Measurements on O2 Sb1 (Pna21) find a volume of 12.90 Å³/atom (diffraction).
Q: What does r²SCAN give for O2 Sb1 (P1) (spin-restricted)?
A: The cell volume per atom is 15.4 Å³ per atom.

Task: estimate the r²SCAN+rVV10 result for Au1 Ge1 Nb1 O5 (P21/c).
Answer: cell volume per atom 13.2 Å³ per atom